alpha-PbF2 in Pnma, +1% biaxial strain in the (010) plane; r2SCAN; average volume per atom 16.2 Å³/atom [observed: unstrained PbF2 (Pnma): volume = 15.91 Å³/atom (diffraction)]
YSc2Al2N5 in R3m, R3m-ordered, unlike-pair fraction 10%; PBEsol; mean density of states in a window of roughly ±0.4 eV centred on EF 0.040 states/eV per atom; E_rel (reference: R3m ordering, 20% unlike pairs) 3.283 meV per atom
MnCo3PbGa3 in R3, +2% biaxial strain in (0001), no Poisson relaxation; PBEsol; net spin moment 0.64 μB per atom
LiGaSe2 in Ama2; PBE; ρ 4.036 g/cc; average nearest-neighbor distance ⟨dNN⟩ 2.421 Å; lattice parameter a 8.215 Å; cell length b 8.329 Å; unit-cell parameter c 11.28 Å [observed: LiGaSe2 (Pna21): density = 4.24 g/cm³ (single crystal, calculated from X-ray cell)]
InGaAs2 in Aem2; SCAN; E_f -0.34 eV/atom
cubic SrZrO3 in Pm-3m; PET-OMat-S (machine-learned potential); average volume per atom 14.5 Å³/atom [observed: SrZrO3 (Pnma): volume = 13.79 Å³/atom (diffraction)]
Sr2AlNbO6 in P4/mmm, fixed Sr2RuNbO6 cell; PBE; calculated bandgap 0.60 eV
Au4Ag5Sn3 in P3m1; PBEsol; lattice parameter a 4.714 Å; unit-cell parameter c 11.56 Å; ρ 12.57 g/cc; average nearest-neighbor distance ⟨dNN⟩ 2.853 Å; minimum first-shell distance around Au 2.820 Å; longest Au–neighbour distance in the first coordination sphere 3.403 Å
InGa2As3 in P3m1, (10-10) biaxial strain, ε = -0.8%; PBEsol+D4; average volume per atom 23.7 Å³/atom
SnPtS4 in P2/m, at 2 gigapascals; HSE06@PBE; calculated bandgap 0.96 eV
Hf4CoIr3Sb4 in P-43m, ε_[111] = +3%, uniaxial; r2SCAN; lattice parameter a 6.261 Å; ρ 12.44 g/cc; average nearest-neighbor distance ⟨dNN⟩ 2.662 Å; minimum first-shell distance around Ir 2.698 Å; longest Ir–neighbour distance in the first coordination sphere 2.779 Å; average transverse strain -0.823 %
VMn2Hf in Fm-3m; r2SCAN (remark: doubtful); calculated bandgap 0.00 eV
WMoO6 in P21/m, P21/m order with 33% unlike pairs; rev-vdW-DF2; ρ 6.124 g/cc; average nearest-neighbor distance ⟨dNN⟩ 1.788 Å; lattice parameter a 3.842 Å; cell length b 3.739 Å; unit-cell parameter c 14.20 Å; conventional-cell β 91.69 degrees
Ti4AlSiC2 in Pm, at 5 gigapascals; SevenNet-0 (machine-learned potential); average volume per atom 12.8 Å³/atom
Ba4VTaO8 in C2/m; PBE+U; E_f -3.14 eV/atom
In6AlP5As2 in R3m; PBEsol; hole effective mass mh* harmonically averaged over directions 0.105 m0
PdAuBi8 in C222, -0.75% uniaxial strain along [010]; PBEsol; lattice parameter a 6.657 Å; cell length b 12.58 Å; unit-cell parameter c 6.731 Å; ρ 11.64 g/cc; average nearest-neighbor distance ⟨dNN⟩ 2.914 Å; minimum first-shell distance around Bi 2.882 Å
SiO2 in P6422, +2.4% uniaxial strain along [1-100], other dimensions held; HSE06@PBE; calculated lowest direct bandgap 7.480 eV [observed: unstrained SiO2 (P42/mnm): optical gap = 8.75 eV (single crystal, 290 K, optical absorption threshold)]
Ge2TiZrO6 in P4/mmm; LDA (remark: doubtful); hole effective mass mh* harmonically averaged over directions 1.635 m0
InAlNSb in Cm; PBE; average volume per atom 20.4 Å³/atom
Ta3Nb3Sb2 in Pmm2; PET-OMat-S (machine-learned potential); average volume per atom 18.8 Å³/atom
GaIn3N4 in Pm, (001) biaxial strain, ε = +1%; PBE; average volume per atom 15.1 Å³/atom
K2AgFeF6 in Fm-3m; RPBE (remark: not the ground state); maximum site-projected spin moment 4.095 μ_B
BaPbHf2O6 in P4/mmm; PBEsol; E_f -3.03 eV/atom
InGaPSb in R3m; r2SCAN (remark: doubtful: it includes the strain energy of another functional's geometry); E_f -0.31 eV/atom
AuCu3-type YIn3; CHGNet 0.3.0 (machine-learned potential) (remark: without LO-TO splitting); highest optical phonon frequency at Γ 70 cm-1
Ti3Ni3Ga2B in Amm2; PBE (remark: doubtful: it includes the strain energy of another functional's geometry); E_f -0.34 eV/atom
Ti3VO8 in P-4m2, ε_[001] = +3%, uniaxial; r2SCAN (remark: doubtful: the average over energy may be far from the value at the Fermi level itself, and can even change the other way); mean density of states in a window of roughly ±0.4 eV centred on EF 0.223 states/eV per atom; spin polarization around the Fermi energy 99.37 %
In2AsP in P-4m2, (001) biaxial strain, ε = -2.4%; GFN1-xTB (tight binding) (remark: without LO-TO splitting); highest optical phonon frequency at Γ 335 cm-1
TaWCN in P3m1; PET-OMat-S (machine-learned potential); bulk modulus K 342 GPa
InSbSe2Te in R3m; PET-OMAD-S+D3(BJ) (machine-learned potential) (remark: without LO-TO splitting); highest optical phonon frequency at Γ 197 cm-1
AlS, nanosheet; r2SCAN; average two-dimensional elastic modulus E2D 41.61 N/m